At the hybrid DFT (HSE06) level, orthorhombic Ba5In4Te4S7 in Imm2 shows a calculated E_gap of 2.1 eV. As measured, Ba5In4Te4S7 (Imm2) has a band gap of 2.13 eV (optical absorption edge).
At the hybrid DFT (HSE06) level, trigonal Rb2PtC2 in P-3m1 shows a calculated E_gap of 1.8 eV.